crystal	symmetry	system	theory	remark	result	experiment
rock-salt GeTe	-	-	PBE	doubtful: the gap is so narrow that the bands may be crossed or inverted	calculated band gap 0.06 eV	GeTe (distorted rock salt, R3m): band gap = 0.6 eV
Al3NP2	C222	point defect P_i⁰, 24 atoms per supercell	PBEsol	-	largest shift of a host atom 2.205 Å	-
Al3NPAs(11-20)	P3m1	film thickness 3.7 Å	PBEsol	-	ionization potential 5.59 eV	-
GeBiInTe4	R3m	sheet, 1 layer	HSEsol	doubtful	electron affinity 5.10 eV	-
ZrSiN2F2	Fdd2	-	PBEsol	-	mean electron mass 0.81 electron masses	-
cubic Mg2Sn(111)	-	film thickness 3.9 Å	PBEsol	-	surface energy 0.57 J/m²	-
LiOH	P4/nmm	point defect Pd_Li, biaxial ε∥ = -1% on (001), doping level 1/8	PBE	doubtful: it includes the strain energy of another functional's geometry	substitution energy 5.22 eV	-
t-ZrO2	-	point defect V_O⁰, in the zirconium-rich limit, using a cell of 24 atoms	r²SCAN	-	defect formation energy 0.69 eV	-
CaMnSn(100)	P4/nmm	film thickness 6.7 Å	PBEsol	not the ground state	mean distance to the nearest neighbour 2.795 Å; distance between the film's outermost nuclei 4.559 Å; shortest distance between two atoms 2.626 Å	-
ordered K2Se1.5S1.5	P1	-	PBE+D4	-	mean electron mass 0.48 electron masses	-
YScIn4Al2N8	Fmm2	-	SevenNet-0 (machine-learned potential)	doubtful: the cell and its end members may not have kept one structure	energy of mixing from ScIn2AlN4 and YIn2AlN4 in the Pmm2 structure 1.977 meV/atom	-
Co2HfSi2	I4/mmm	point defect As_Si, sublattice concentration 1/10	RPBE	-	density of states within about 0.4 eV of the Fermi level 0.553 states/eV per atom	-
MgSiO3	R32	-	MACE-MPA-0 (machine-learned potential)	-	bulk modulus 205 GPa	MgSiO3 (perovskite, Pnma): bulk modulus = 266 GPa (300 K)
ordered Zr0.5Ti0.5Si(100)	Pmn2_1	film thickness 3.7 Å	PBEsol	-	density of states within about 0.2 eV of the Fermi level 0.733 states/eV per atom	-
Ti2GaAs3	P-6m2	point defect V_Ti⁰, 24-atom host supercell, chemical potentials taken from the elemental phases	PBEsol	-	defect formation energy 2.53 eV	-
Sr2HfRuO6	I4/m	point defect Cl_O (6-fold site), 16.7% Cl doping	r²SCAN	-	net spin moment of the cell 1.004 μB; largest spin moment on one atom 0.785 μB	-